Calculations on AgSbSeTe (space group P3m1) with PBE (remark: without LO-TO splitting) yield an ω_max(Γ) of 147 1/cm. When ZnF2 (P42/mnm) is measured, the band gap is 7.0 eV. Calculations on zinc fluoride (space group Pbcn) with HSE06@PBE yield a computed band-gap energy of 6.2 eV. With r²SCAN, we obtain for InAlNSb (space group R3m) (remark: without LO-TO splitting) an ω_max(Γ) of 686 1/cm. As measured, HAlO2 (Cmc21) has a volume of 8.16 Å³/atom (diffraction). With LDA, we obtain for boehmite (HAlO2) (space group Cmc2_1) an atomic volume of 7 A^3/atom. Calculations on Hf3O (space group P312) with PBE yield a computed band-gap energy of 0.0 eV. With PET-OMat-S (machine-learned potential), we obtain for NiCuAl2 (space group P-6m2) a K0 of 123 GPa. Calculations on TiZr2O6 (space group Immm) (under an applied pressure of 1.5 GPa) with PBEsol yield a computed band-gap energy of 1.7 eV. With PBE, we obtain for a freestanding sheet of Hf3SSe5 an ionization potential (IP) of 5.4 eV. Calculations on Y2InN3 (space group P-3m1) with LDA yield a heat of formation of -1.5 eV atom⁻¹. Experimentally, Ti0.5Si0.5O2 (alloy) has a static permittivity of 23 (sol-gel film calcined at 600 C, 0.5 kHz to 13 MHz, approximate). With PBEsol, we obtain for titanium orthosilicate (space group F-43m) (cell parameters taken from HfSiO4) a static relative permittivity of 6. With revTPSS, we obtain for Ni2OSBr2 (space group Pmm2) (remark: doubtful: it includes the strain energy of another functional's geometry) a heat of formation of -0.3 eV atom⁻¹. Calculations on Eu3La3Ga2O10 (space group Fmm2) with PBEsol yield a maximum site-projected spin moment of 6.453 μ_B. When YTaO4 (C2/c) is measured, the band gap is 5.0 eV (transmittance). Calculations on tetragonal yttrium tantalate (space group I4_1/a) with GW (G₀W₀@PBE) yield a computed minimum direct band gap of 6.382 eV. With LDA, we obtain for ordered Mo0.5W0.5Te2 (space group P-6m2) an atomic volume of 24 A^3/atom. Calculations on B2 GdAg with r²SCAN (remark: without LO-TO splitting) yield an ω_max(Γ) of 107 1/cm. Calculations on In2AlN2Sb (space group Imm2) with PBEsol yield a DOS near EF (about ±0.2 eV) of 0.252 states/eV per atom.